Task: estimate the MACE-MPA-0 (machine-learned potential) result for NiSiO3 (R-3) (-1.5% uniaxial strain along [0001]).
Answer: volume 9.0 Å³/atom

Q: What does DD-r2SCANH give for K2MnCl4Br2 (#139) (ε_biax = +2.4% in the (001) plane)?
A: The net moment is 0.33 μB/atom.

Task: estimate the TPSSh result for Sr3PCl3 (#221).
Answer: computed smallest direct gap 2.359 eV

Q: What does PET-OMAD-S (machine-learned potential) give for ordered MgSn0.5Si0.5N2 (#121) (at a pressure of 15 GPa)?
A: The volume is 11.2 Å³/atom.

Task: estimate the GGA-PBEsol result for YZnIn5 (#123).
Answer: computed band gap 0.00 eV

Task: estimate the r²SCAN result for ordered Mg0.5Hg0.5Se (#123).
Answer: volume 22.3 Å³/atom

Task: estimate the EAM (force field) result for TiTaMo6 (#38).
Answer: lowest optical phonon at the zone centre (negative if imaginary) 118.8 cm⁻¹

Experimentally, NbAs (I41md) has a highest zone-centre phonon of 268.2 cm⁻¹ (non-centrosymmetric body-centred tetragonal (NbAs type), single crystal, 300 K, polarized micro-Raman).
Task: estimate the rev-vdW-DF2 result for NbAs (niobium arsenide) (#109) (remark: without LO-TO splitting).
Answer: top optical phonon 261 cm-1

Task: estimate the rVV10 result for Ge3O4 (P21/c) (-0.75% uniaxial strain along [001]).
Answer: volume 13.7 Å³/atom

Task: estimate the SevenNet-l3i5+D3(BJ) (machine-learned potential) result for LaLuCu2O4 (#164).
Answer: lowest optical phonon at the zone centre (negative if imaginary) 25.29 cm⁻¹

Q: What does r²SCAN give for SnNb2O6 (tin niobate) (#15) (-4.5% biaxial strain parallel to (001), zero out-of-plane strain) (remark: without LO-TO splitting)?
A: The top optical phonon is 940 cm-1.

Task: estimate the GGA-PBEsol result for Sc4InSnC2 (#187).
Answer: density of states within about 0.2 eV of the Fermi level 0.483 states/eV per atom, shear modulus (Hill average) 61.05 GPa, Young's modulus (Hill average) 150.9 GPa, elastic constant C11 190.3 GPa, elastic constant C12 63.49 GPa and elastic constant C13 41.62 GPa

Task: estimate the PET-OMat-S (machine-learned potential) result for Y3PSe2 (P-3m1).
Answer: elastic constant C44 61.44 GPa, Poisson's ratio (Hill average) 0.272, longitudinal speed of sound in a polycrystal 4.923 km/s, transverse speed of sound in a polycrystal 2.756 km/s and elastic Debye temperature 318.3 K

Q: What does GGA-PBEsol give for Ba2MgS2I2 (#139) (remark: doubtful: two programs disagree under PBEsol)?
A: The lattice thermal conductivity along the c axis at 300 K is 0.615 W/(m K).

Task: estimate the PET-OMAD-S (machine-learned potential) result for Pt2AlGe (#26).
Answer: bulk modulus 157 GPa

In experiments on unstrained NbB (Cmcm), the volume is 11.39 Å³/atom (diffraction).
Task: estimate the r2SCAN+D3(BJ) result for CrB-type niobium monoboride (#63) (ε_biax = -1.6% in the (001) plane).
Answer: volume 11.0 Å³/atom